| compound | space group | system | theory | remark | result | experiment |
|---|---|---|---|---|---|---|
| CuGeTi₂ | P4/mmm | - | DFT-HSE06 | without LO-TO splitting | top optical phonon 333 cm⁻¹ | - |
| MnO₆Ta₂ | C2/m | - | r2SCAN+rVV10 | - | volume 12 Å³ per atom | MnO6Ta2 (Pbcn): volume = 11.71 Å³/atom (diffraction) |
| Hf₂S₂Se₄Zr | P3m1 | lattice parameters set to ZrPt₂S₂Se₄ values | rVV10 | - | lowest optical phonon at the zone centre (negative if imaginary) 35.33 cm⁻¹ | - |
| C₂MgO₆Sr | R3̄ | (0001) in-plane biaxial strain of -2% | DFT-r2SCAN | without LO-TO splitting | top optical phonon 1466 cm⁻¹ | - |
| L12 PtNi3 | Pm-3m | +1% biaxial strain in the (001) plane | DFT-r2SCAN | - | lowest optical phonon at the zone centre (negative if imaginary) 145.7 cm⁻¹ | - |
| L21 Co₂FeGe | - | +0.8% axial strain in the [111] direction | DFT-PBEsol | - | volume 11 Å³ per atom | - |
| BaGeAs2O8 | C2/m | -1% biaxial strain in the (001) plane | HSE12s | - | computed smallest direct gap 5.674 eV | - |
| Cu₂GeS₃ | Imm2 | -0.75% axial strain in the [010] direction | DFT-PBEsol | - | computed band gap 0.0 eV | unstrained Cu2GeS3 (Cc): band gap = 1.59 eV (exciton photoluminescence) |
| NbPd | P4/mmm | - | DFT-r2SCAN | without LO-TO splitting | top optical phonon 200 cm⁻¹ | - |
| B5N3PAs | Imm2 | at 8 GPa | DFT-r2SCAN | - | volume 8 Å³ per atom | - |
| AgPY | P6̄m2 | - | optPBE-vdW | - | energy of formation -0.7 eV per atom | - |
| Li2AlInSe4 | I-4 | - | PET-OMAD-S (machine-learned potential) | - | energy of formation -0.9 eV per atom | - |